First-principles data

compound & space group & case & experiment & theory & result \\
\hline
CaSrBr$_{2}$ & R-3m & +1.5% uniaxial strain along [1-100] & - & optB86b-vdW & density of states within about 0.2 eV of the Fermi level 0.612 states/eV per atom; mean Fermi velocity 3.295 10⁵ m/s \\
Ag2HgSnSe4 & I-42m & - & - & LDA & calculated band gap 0.00 eV \\
Pb3ZnS3Te & R3m & - & - & HISS & mean electron mass 0.47 electron masses \\
SnCdK$_{2}$S$_{4}$ & C2 & +1.6% uniaxial strain along [010] & unstrained SnCdK2S4 (monoclinic): band gap = 2.2 eV & HSE06 & calculated band gap 2.98 eV \\
CuTa$_{8}$ & I4/mmm & - & - & HSE06 & calculated band gap 0.00 eV \\
HHgOF & Pnma & - & HHgOF (P212121): volume = 12.59 Å³/atom (diffraction) & AM05 & volume 13.0 Å³ per atom \\
YMg5 & P6/mmm & - & - & HSE06 & volume 25.1 Å³ per atom \\
GaAl$_{5}$InP$_{4}$Sb$_{3}$ & Cm & - & - & PBEsol & bulk modulus 66 GPa \\
TiAg$_{4}$Te$_{4}$ & I-42m & -3% biaxial strain in the (110) plane & - & GAM & calculated band gap 0.85 eV \\
Ba3SrHf2Se4S4 & P1 & - & - & PBEsol & transverse speed of sound in a polycrystal 1.548 km/s; elastic Debye temperature 164.9 K \\
Hg$_{2}$Ge$_{2}$P$_{3}$Sb & C2 & - & - & PBEsol & shear modulus (Hill average) 31.35 GPa; Young's modulus (Hill average) 81.17 GPa; Poisson's ratio (Hill average) 0.295; longitudinal speed of sound in a polycrystal 4.053 km/s; transverse speed of sound in a polycrystal 2.187 km/s; elastic Debye temperature 251.6 K \\
KAlC2O6 & R-3 & - & - & HSE12s & calculated band gap 7.27 eV \\